Calculations on TiPt5 (space group Cmmm) with DFT-PBEsol yield a V/N of 14.9 Å^3/atom.
Calculations on Ca2PdAu (space group Fm-3m) with DFT-r2SCAN yield a V/N of 22.5 Å^3/atom.
With DFT-PBEsol, we obtain for intermetallic Zr4Zn6AlSn5 (space group Fmmm, orthorhombic) a V/N of 18.6 Å^3/atom.
With DFT-r2SCAN, we obtain for Pd7SnGe2 (palladium tin germanide) (space group I4/mmm, tetragonal) a V/N of 16.2 Å^3/atom.
Calculations on V3Mo3Si2 (vanadium molybdenum silicide) (space group R32, rhombohedral) with DFT-PBEsol yield a V/N of 13.4 Å^3/atom.
Calculations on LaPu2B6C3 (space group R-3m) with DFT-PBEsol (remark: not the ground state) yield a V/N of 11.4 Å^3/atom.
With DFT-PBEsol, we obtain for Ta6NbWC4N4 (space group Fmm2, orthorhombic) a V/N of 10.8 Å^3/atom.
Calculations on intermetallic Zr2PdAl2 (space group P4/mbm, tetragonal) with DFT-PBEsol yield a V/N of 18.1 Å^3/atom.
With DFT-r2SCAN, we obtain for intermetallic Sc3Ir2Sn (space group P4/mmm, tetragonal) a V/N of 18.8 Å^3/atom.
Calculations on monoclinic germanium dioxide with DFT-r2SCAN yield a V/N of 9.2 Å^3/atom. When GeO2 (P42/mnm) is measured, the volume is 9.26 Å³/atom (diffraction).
Calculations on intermetallic PdNiAuIn2 (space group P3m1, trigonal) with DFT-PBEsol yield a V/N of 17.9 Å^3/atom.
With DFT-r2SCAN, we obtain for sodium scandium diphosphate (space group C2, monoclinic) a V/N of 11.8 Å^3/atom. Experimentally, NaScP2O7 (P21/c) has a volume of 13.09 Å³/atom (293 K, diffraction).
Calculations on intermetallic Ti5Nb (space group P2/m, monoclinic) with DFT-HSE06 yield a V/N of 17.4 Å^3/atom.
With MS-B86bl, we obtain for strontium stannate (space group R-3c, rhombohedral) a V/N of 13.7 Å^3/atom. Experiment gives SrSnO3 (Pnma) a volume of 13.13 Å³/atom (diffraction).
Calculations on FrLuSe2 (space group R-3m) with DFT-PBEsol yield a V/N of 30.8 Å^3/atom.
With MACE-MPA-0 (machine-learned potential), we obtain for HfSnSe2Te2 (space group C2/m, monoclinic) (remark: doubtful: it relaxed to a cell whose proportions differ from the given one's by over 8%) a V/N of 31.1 Å^3/atom.
Calculations on Ba2SnBiO6 (barium tin bismuth oxide) (space group Fm-3m, cubic) with DFT-PBEsol yield a V/N of 15.3 Å^3/atom.
Calculations on Ca2CdI6 (calcium cadmium iodide) (space group P-31m, trigonal) with rVV10 yield a V/N of 39.0 Å^3/atom.
Calculations on silver gallium selenide (space group P-4m2, tetragonal) with DFT (LDA) yield a V/N of 23.6 Å^3/atom. As measured, AgGaSe2 (I-42d) has a volume of 24.42 Å³/atom (diffraction).
With DFT-PBEsol, we obtain for intermetallic Ta2VMn2Co (space group Cmcm, orthorhombic) a V/N of 13.0 Å^3/atom.
With DFT-PBEsol, we obtain for Hf6Si2P (space group P-62m, hexagonal) a V/N of 18.1 Å^3/atom.
Calculations on intermetallic WPd2 (space group Immm, orthorhombic) with DFT-PBEsol yield a V/N of 14.6 Å^3/atom.
Calculations on ZrNiGe (zirconium nickel germanide) (space group Pnma, orthorhombic) with PET-OMat-S (machine-learned potential) yield a V/N of 15.7 Å^3/atom.
Calculations on W2ReMoSn2 (space group Cmcm) with DFT-r2SCAN yield a V/N of 18.4 Å^3/atom.
With DFT-PBEsol, we obtain for YLuZr2Co2Ni2Al2 (space group Pmm2, orthorhombic) a V/N of 16.5 Å^3/atom.
With DFT-PBEsol, we obtain for Pd3Se4 (palladium selenide) (space group C2/m, monoclinic) a V/N of 18.9 Å^3/atom.
Calculations on intermetallic WRh3Al2 (space group P4/mmm, tetragonal) with DFT-PBEsol yield a V/N of 13.5 Å^3/atom.
Calculations on diniobium carbide (space group P-3m1, trigonal) with mBEEF yield a V/N of 13.9 Å^3/atom.
Calculations on PbSn2CdTe4 (lead tin cadmium telluride) (space group Pmmm, orthorhombic) with SevenNet-0 (machine-learned potential) yield a V/N of 32.5 Å^3/atom.
With DFT-r2SCAN, we obtain for intermetallic SrMgLaIn (space group P4mm, tetragonal) a V/N of 33.2 Å^3/atom.
Calculations on intermetallic Co3CuAl2 (space group P4mm, tetragonal) with DFT-PBEsol yield a V/N of 11.4 Å^3/atom.
With GAM, we obtain for Pb3ZnSTe3 (space group Amm2, orthorhombic) (remark: doubtful: it relaxed to a cell whose proportions differ from the given one's by over 8%) a V/N of 37.0 Å^3/atom.